DFT (LDA) run on cubic LaAlO3 in Pm-3m, +3% uniaxial strain along [111], other dimensions held finished: total energy per atom referenced to zero strain = 12.20 meV per atom, uniaxial stress (+ tensile, − compressive) = 12.18 GPa
PBE+D3(BJ) run on Se in No. 152, -1.2% biaxial strain in the (0001) plane finished: lattice strain perpendicular to the (0001) planes = 0.665 %
DFT-PBEsol run on Y2GaVO7 in No. 8, -1.5% uniaxial strain along [010] (remark: doubtful) finished: hole effective mass (harmonic mean over directions) = 4.180 m₀
DFT-PBE run on Co3PdSi4 in No. 146 finished: N(E) within ~0.2 eV of EF = 0.435 states/eV per atom
DFT-PBE run on InZn3 in No. 25 finished: N(E) within ~0.2 eV of EF = 0.341 states/eV per atom, average Fermi velocity = 11.38 10⁵ m/s
MS2 run on CoTiCu2 in No. 47, on the lattice of CoNiCu2 finished: total magnetic moment per atom = 0.23 μB per atom
rigid-ion Morse (force field) run on ordered Zr0.5Ti0.5O2 in No. 65, +3% uniaxial strain along [001] finished: total energy per atom referenced to zero strain = 10.50 meV per atom, uniaxial stress (+ tensile, − compressive) = 9.596 GPa
DFT-PBEsol run on LiAg3Al4O8 in C2 finished: average distance from the Ag site to its 2 nearest neighbors = 2.230 Å
DFT (LDA) run on BaZrGe2 in No. 31, +1% uniaxial strain along [010] finished: maximum distance from Ge to its first-shell neighbors = 3.225 Å, average transverse strain = -0.300 %
DFT-PBEsol run on rock-salt InTe, at 2 GPa finished: cell length a = 6.084 Å, density = 7.152 g/cm3, average nearest-neighbor distance = 3.042 Å, shortest In–neighbor distance in the first coordination shell = 3.042 Å, maximum distance from In to its first-shell neighbors = 3.042 Å, relative change in volume ΔV/V0 = -3.727 %; vs experiment: InTe (cubic rocksalt, Fm-3m) at ambient pressure: a = 6.18 Å (300 K, powder X-ray diffraction); InTe (tetragonal, I4/mcm) at ambient pressure: density = 6.29 g/cm³
DFT (LDA) run on NbSnS3Se in No. 156 finished: enthalpy of formation = -0.86 eV/atom
revPBE run on Co3PtPdNi in No. 25 finished: total magnetic moment per atom = 1.16 μB per atom
DFT-PBEsol run on TiSi2O6 in C2, +0.8% biaxial strain in the (001) plane finished: cell volume per atom = 15.0 Å³/atom
DFT-r2SCAN run on Ca2RuMnO6 in No. 14 finished: total magnetic moment per atom = 0.10 μB per atom
PET-OMat-S+D3(BJ) (machine-learned potential) run on ordered Ga0.25Al0.75N in No. 8, +2.4% biaxial strain in the (001) plane finished: total energy per atom referenced to zero strain = 14.25 meV per atom, mean in-plane normal stress in the tension-positive convention = 8.612 GPa
LAK run on LaLuY2O6 in Pm, -2% uniaxial strain along [010] (remark: doubtful) finished: effective mass of electrons = 1.24 m₀
DFT-PBE run on ordered W0.5Mo0.5N in No. 164, +2.4% biaxial strain in the (10-10) plane, other dimensions held finished: average nearest-neighbor distance = 2.217 Å, shortest Mo–neighbor distance in the first coordination shell = 2.230 Å, maximum distance from Mo to its first-shell neighbors = 2.237 Å
DFT-PBEsol run on ScV2N2Cl in No. 187 finished: N(E) within ~0.2 eV of EF = 0.667 states/eV per atom
r2SCAN+D3(BJ)-ATM run on Al2NP in No. 160, -0.8% uniaxial strain along [1-100] finished: total energy per atom referenced to zero strain = 0.513 meV per atom, uniaxial stress (+ tensile, − compressive) = -1.419 GPa
PW91 run on CuBiSe2 in No. 160 finished: computed energy gap = 0.00 eV
DFT-PBE run on LaTaO4 in No. 115 finished: enthalpy of formation = -2.87 eV/atom
r2SCAN+rVV10 run on VWS3Se in No. 156 finished: total magnetic moment per atom = 0.15 μB per atom
DFT-PBE run on NbC in No. 194 finished: N(E) within ~0.2 eV of EF = 0.480 states/eV per atom, average Fermi velocity = 4.248 10⁵ m/s, Hill shear modulus = 134.7 GPa, VRH Young's modulus = 350.9 GPa, elastic stiffness coefficient c11 = 536.7 GPa, elastic stiffness coefficient c12 = 167.7 GPa; vs experiment: NbC (B1, Fm-3m): shear modulus = 188 GPa (300 K); NbC (Fm-3m): Young's modulus = 580 GPa
DFT-PBEsol run on InBeN in P21/c, on the lattice of LiBeN finished: N(E) within ~0.4 eV of EF = 0.137 states/eV per atom
rigid-ion Morse (force field) run on ordered Ge0.25Si0.75O2 in No. 115 finished: cell volume per atom = 17.9 Å³/atom
MS2 run on TiGeO4 in No. 31 finished: computed minimum direct band gap = 1.937 eV
GLLB-SC run on HfSiC2 in No. 186, +0.5% biaxial strain in the (0001) plane finished: computed energy gap = 2.26 eV
WC run on NiAg2Al3 in No. 123 finished: N(E) within ~0.2 eV of EF = 0.290 states/eV per atom
DFT-PBEsol run on Al3Te4 in No. 227, on the lattice of In3Te4 finished: lowest optical-branch frequency at the BZ center (negative for an imaginary mode) = 55.83 cm-1
rigid-ion Morse (force field) run on ZrGeSiO6 in No. 3 (remark: without LO-TO splitting) finished: highest Γ-point phonon frequency = 1073 cm-1
r2SCAN+D3(BJ)-ATM run on ordered W0.5Mo0.5S2 in No. 187, at 0.5 GPa finished: cell volume per atom = 18.0 Å³/atom
GW (G0W0@PBE) run on Ga2B2N3P in No. 156 finished: computed minimum direct band gap = 1.996 eV